Calculated properties

HSE06+D3(BJ) gives Ag1 O7 S2 Ta1 (Cmcm, no. 63) ((100)-plane biaxial strain: +0.8%) a computed band gap of 3.6 eV.

Hartree-Fock gives F2 H1 K1 (P63/mmc, no. 194) a computed band gap of 17.1 eV.

AM05 predicts that Ga1 Nb1 O4 (P1, no. 1) has a computed band gap of 2.4 eV.

HSE06 gives B-Ta2O5 (C2/c) (+2.25% uniaxial strain along [100], other dimensions held) a computed band gap of 4.5 eV. Measurements on Ta2O5 (phase not stated) find a band gap of 4.0 eV (n-type).

HSE06 predicts that Al1 Ge1 Mn1 (Pmmn, no. 59) (up-up-down-down magnetic structure) has a computed band gap of 0.0 eV. Experiment gives Al1 Ge1 Mn1 (P4/nmm) a band gap of 0 eV (metallic, no gap).

HISS predicts that Mo2WIr3AlGe2 (Pm) has a computed band gap of 0.0 eV.

LDA gives Al4 Mn1 Pd2 (R-3m, no. 166) (FM) a computed band gap of 0.0 eV.

HSE06 predicts that Cr1 Cu1 Pd6 (P4/mmm, no. 123) (remark: not the ground state) has a computed band gap of 0.0 eV.

HSE06+D3(BJ) gives C2 I6 Se1 (P21/m, no. 11) (pressurized to 3 GPa) a computed band gap of 0.4 eV.

AM05 gives B3 Cr5 (I4/mcm, no. 140) a computed band gap of 0.0 eV. When it is measured, the band gap is 0 eV (metallic, no gap).

LDA gives Ag2 Al1 Cl6 Na1 (R3, no. 146) (pressurized to 6 GPa) a computed band gap of 2.9 eV.

optB88-vdW predicts that C7H6FN3O4S2 (P1, no. 1) (+2.4% biaxial strain in (001), no Poisson relaxation) has a computed band gap of 3.5 eV.